DFT results

According to PBE, PdNi2 (I4/mmm) (spins alternating (100) planes) has a largest atomic spin magnetic moment of 0.000 μ_B and an energy with respect to the ferromagnetically initialized state of 68.59 meV per Ni atom.
According to PBE+U, TmV2F11 (#140) has an atomic volume of 13 Å^3/atom.
At the PBE0@PBE level, an atomically thin sheet of In5GaSe6 (+1.5% biaxial strain in its plane) shows a calculated VBM–CBM gap of 2.5 eV.
At the PBE level, Nb2CN (#166) (-2.25% biaxial strain in the (0001) plane) shows a density of states within about 0.4 eV of the Fermi energy of 0.408 states/eV per atom.
As measured, CdSnAs2 (I-42d) has a transverse speed of sound of 2.06 km/s and a Debye temperature of 234 K (from data near 4 K, thermal conductivity). According to LDA, chalcopyrite CdSnAs2 (#122) (remark: doubtful) has a c44 of 34.59 GPa, a ν_VRH of 0.304, a polycrystalline longitudinal sound velocity of 4.022 km/s, a shear sound speed (polycrystalline) of 2.135 km/s and a θD from the mean sound velocity of 236.3 K.
According to RPBE, HfSc3N4 (#221) (-1.5% uniaxial strain along [001]) has a density of states within about 0.2 eV of the Fermi energy of 0.150 states/eV per atom, an energy difference ΔE with respect to the unstrained lattice of 3.238 meV/atom and a uniaxial tensile stress (negative in compression) of -5.878 GPa.
According to PET-OMAD-S+D3(BJ) (machine-learned potential), Ga2AlAs3 (#119) has a θD from the mean sound velocity of 324.8 K.
Measurements on WS2 (R3m) find a volume of 17.74 Å³/atom (diffraction). At the optB88-vdW level, 3R-WS2 (#160) shows an atomic volume of 18 Å^3/atom.
According to r2SCAN, Mg4TeSeS2 (Cm) has a density of 2.943 g/cm^3, a mean nearest-neighbor separation of 2.512 Å, an a-axis lattice constant of 15.34 Å, a b-axis length of 4.217 Å, a lattice parameter c of 7.258 Å and a β (conventional cell) of 117.8 deg.
According to PBE+D3(BJ), VSnSe4 (#164) (-3.6% biaxial strain in the (0001) plane, other dimensions held) (remark: doubtful: the average over energy may be far from the value at the Fermi level itself, and can even change the other way) has a density of states within about 0.2 eV of the Fermi energy of 0.372 states/eV per atom.
According to r2SCAN, MgCu (#99) (remark: doubtful: it includes the strain energy of another functional's geometry) has a ΔEf of 0.0 eV per atom.
In experiments on MnGeO3 (R-3), the ordered moment is 4.6 μB (for Mn, 4.2 K, time-of-flight neutron powder diffraction). At the AM05 level, ilmenite-type MnGeO3 shows a direction-averaged hole mass mh (harmonic mean) of 2.341 m_e and a largest atomic spin magnetic moment of 4.362 μ_B.
In the lab, unstrained TiO2 (Pbca) shows a volume of 10.72 Å³/atom (diffraction). According to PET-OMAD-S+D3(BJ) (machine-learned potential), brookite TiO2 (-1.5% uniaxial strain along [010]) has an atomic volume of 10 Å^3/atom.
At the PET-OMAD-S (machine-learned potential) level, PbZnS2 (#140) shows a ΔEf of -0.5 eV per atom.
According to PBE, HfTa5C6 (P-3m1) has a density of states within about 0.4 eV of the Fermi energy of 0.298 states/eV per atom.
At the LDA level, CdZnTe2 (#115) shows a ΔEf of -0.3 eV per atom.
Experimentally, LiF (Fm-3m) has a highest zone-centre phonon of 305.2 cm⁻¹. At the LDA level, rock-salt LiF (remark: without LO-TO splitting) shows a maximum zone-center phonon frequency (no LO-TO splitting) of 345 cm-1.
At the PBE level, wurtzite GaP (#186) shows a lowest ω_opt(Γ) (< 0 if imaginary) of 76.88 cm-1.
Measurements on unstrained Sb2Te3 (R-3m) find a = 4.25 Å (hexagonal cell) and a density of 6.5 g/cm³ (300 K). At the PBE+D3(BJ) level, Sb2Te3 (R-3m) (-1% biaxial strain in the (0001) plane) shows an a-axis lattice constant of 4.231 Å, a lattice parameter c of 30.14 Å, a density of 6.676 g/cm^3, a mean nearest-neighbor separation of 3.026 Å, a minimum distance from Sb to its nearest neighbors of 2.997 Å and a longest Sb–neighbour distance in the first coordination sphere of 3.142 Å.
At the r2SCAN level, InGaAl2P4 (#8) (remark: doubtful) shows a me* of 0.35 m_e.
According to LDA, ScB2N3 (#193) (on the lattice of AlB2N3) (remark: without LO-TO splitting) has a maximum zone-center phonon frequency (no LO-TO splitting) of 1496 cm-1.
At the PBE0@PBE level, Zn2SSe (#156) shows a calculated VBM–CBM gap of 3.3 eV.
At the MACE-MPA-0 (machine-learned potential) level, Zr2CN (P4/mmm) shows a ΔEf of -1.4 eV per atom.
According to PBEsol, Na3AsS4 (#114) has a direction-averaged hole mass mh (harmonic mean) of 1.019 m_e.